Q: What does GGA-PBEsol give for the (11-20) surface of Sc-Ag-Ga compound ScAgGa [P63/mmc, no. 194] (film 6.7 angstroms in thickness)?
A: The mean density of states in a window of roughly ±0.2 eV centred on EF is 0.931 states/eV per atom.

Task: estimate the r²SCAN+rVV10 result for the (10-10) surface of Sr2RuGa3 [P63/mmc] (9.9 Å film).
Answer: surface energy γ 0.87 J m⁻²

Q: What does MACE-MPA-0 (machine-learned potential) give for a Ga4NP2Sb(11-20) slab [P3m1, no. 156] (film 7.6 angstroms in thickness)?
A: The surface energy γ is 0.20 J m⁻².

Q: What does TASK give for a neutral native Rb interstitial in CsRbLi4Sb2 (cesium rubidium lithium antimonide) [Pmm2, no. 25] (calculated in a cell of 32 atoms) (remark: doubtful: the run may have ended in a false, metastable or unconverged electronic or spin state)?
A: The calculated maximum gap around the Fermi energy is 1.821 eV.

Task: estimate the HSE result for the (11-20) surface of ThCu2P2 (thorium copper phosphide) [P-3m1, no. 164] (film 4.0 angstroms in thickness).
Answer: surface energy γ 0.96 J m⁻²

Task: estimate the rev-vdW-DF2 result for the (100) surface of Co-Pt-Ni compound CoPtNi2 [I-4m2, no. 119] (film 9.0 angstroms in thickness).
Answer: WF 5.27 eV

Task: estimate the WC result for the (11-20) surface of SrAu6Ge (strontium gold germanide) [R-3m, no. 166] (film 10.3 angstroms in thickness) (remark: doubtful: it includes the strain energy of another functional's geometry).
Answer: surface energy γ 1.09 J m⁻²

Q: What does GGA-PBEsol give for Cu substituting for Ir in MnIrPt2 [P4/mmm] (1 in 8)?
A: The mean density of states in a window of roughly ±0.4 eV centred on EF is 0.869 states/eV per atom, the net spin magnetisation per cell is 0.064 Bohr magnetons and the largest atomic spin magnetic moment is 3.453 Bohr magnetons.

Q: What does PET-OMat-S (machine-learned potential) give for Lu substituting for La in La2Cu2O5 (lanthanum copper oxide) [Pbam, no. 55] (1 in every 8 substituted)?
A: The substitution energy is 0.05 eV.

Task: estimate the WC result for the Ti-Rh-Co compound Ti5RhCo4 [P4/mmm, no. 123].
Answer: mean density of states in a window of roughly ±0.2 eV centred on EF 1.112 states/eV per atom, electron spin polarization in an energy window around EF 4.82 % and largest atomic spin magnetic moment 0.643 Bohr magnetons

Task: estimate the GGA-PBEsol result for a neutral Mn monovacancy in Sr2MnFeO6 (strontium manganese iron oxide) [P4/mmm, no. 123] (calculated in a cell of 40 atoms).
Answer: mean density of states in a window of roughly ±0.4 eV centred on EF 0.389 states/eV per atom, electron spin polarization in an energy window around EF 51.48 %, net spin magnetisation per cell 20.28 Bohr magnetons and largest atomic spin magnetic moment 2.673 Bohr magnetons

Task: estimate the HSE result for barium orthogermanate (Ba2GeO4) [P21/m, no. 11].
Answer: formation energy per atom -2.54 eV atom⁻¹

Task: estimate the HSE result for AlBi3Cd3Ga2Te3 [Cm, no. 8].
Answer: formation energy per atom -0.30 eV atom⁻¹

Task: estimate the LDA result for Tl2ZrSe3 (thallium zirconium selenide) [P21/m, no. 11].
Answer: conduction-band effective mass 0.65 m₀

Q: What does HSE give for Ge substituting for Al in L10 manganese aluminum (1 in every 16 substituted)?
A: The mean density of states in a window of roughly ±0.4 eV centred on EF is 0.403 states/eV per atom, the electron spin polarization in an energy window around EF is -35.06 % and the largest atomic spin magnetic moment is 3.957 Bohr magnetons.

Task: estimate the r²SCAN result for BaBiCuS3 (barium bismuth copper sulfide) [Cmcm, no. 63].
Answer: calculated bandgap 1.78 eV

Task: estimate the GGA-PBEsol result for a neutral Si vacancy in LaAl2Si2 [P-3m1] (45-atom cell).
Answer: mean density of states in a window of roughly ±0.4 eV centred on EF 0.399 states/eV per atom

When ZrPdSn (F-43m) is measured, the volume is 21.05 Å³/atom (diffraction).
Task: estimate the GGA-PBEsol result for ZrPdSn [P63/mmc].
Answer: volume 18.8 Å³ per atom

Task: estimate the HSE result for the (100) surface of Cd2Hg2ZnS5 (cadmium mercury zinc sulfide) [I-4m2, no. 119] (film 8.1 angstroms in thickness).
Answer: surface energy γ 0.31 J m⁻²

Q: What does r²SCAN+D3(BJ)-ATM give for the (001) surface of Sc2MoO6 (scandium molybdenum oxide) [P42/mnm, no. 136] (film 18.5 angstroms in thickness)?
A: The calculated direct band gap is 2.072 eV.

Task: estimate the HSE result for a neutral Sn vacancy in SnSi5CGe5 [Pmm2] (48-atom cell).
Answer: mean density of states in a window of roughly ±0.4 eV centred on EF 0.069 states/eV per atom

Q: What does SevenNet-0 (machine-learned potential) give for the V-Ir-Co-Al compound VIrCoAl [F-43m, no. 216]?
A: The elastic constant C11 is 215.8 GPa, the elastic constant C12 is 212.2 GPa and the elastic constant C44 is -157.2 GPa.

Task: estimate the rVV10 result for S substituting for Se in I3NbSe [C2/c, no. 15] (1 in every 8 substituted) (remark: doubtful: it relaxed to a cell whose proportions differ from the given one's by over 8%).
Answer: calculated maximum gap around the Fermi energy 0.561 eV and calculated occupied-unoccupied gap 0.561 eV

Q: What does GGA-PBEsol give for the (110) surface of V-Rh compound VRh [P4/mmm, no. 123] (film 3.8 angstroms in thickness)?
A: The surface energy γ is 2.88 J m⁻².

Q: What does GGA-PBEsol give for Fe substituting for Pd in Pd-Al compound PdAl2 [Fm-3m, no. 225] (1 in every 16 substituted) (remark: doubtful)?
A: The substitution energy is 1.80 eV.

Q: What does r²SCAN give for SZO (SrZrO3) [Pnma, no. 62]?
A: The median energy of optical transitions is 8.932 eV.

Q: What does GGA-PBEsol give for SSeTe2Zn4 [I-4, no. 82]?
A: The K0 is 60 GPa.

Q: What does r²SCAN+D3(BJ)-ATM give for Nb2C [Pnma]?
A: The mean density of states in a window of roughly ±0.4 eV centred on EF is 0.376 states/eV per atom.

Q: What does OFR2 give for a neutral Ba vacancy in BaSnO3 [R-3] (40-atom cell)?
A: The net spin magnetisation per cell is 2 Bohr magnetons and the largest atomic spin magnetic moment is 0.264 Bohr magnetons.

Q: What does GGA-PBEsol give for the (010) surface of Ba4Ag2O (barium silver oxide) [P21/m, no. 11] (film 11.7 angstroms in thickness)?
A: The surface energy γ is 0.40 J m⁻².

Task: estimate the LDA result for Ba2BrCuIO2 [I4mm, no. 107].
Answer: mean density of states in a window of roughly ±0.4 eV centred on EF 0.410 states/eV per atom

Q: What does r²SCAN give for Sn substituting for Ga in Mo2GaC MAX phase [P63/mmc] (1 in 8)?
A: The cell length a is 3.077 Å, the c-axis lattice parameter is 13.12 Å, the average distance from the dopant site to its 12 nearest neighbors is 2.954 Å and the relative change in volume per atom is 1.539 %.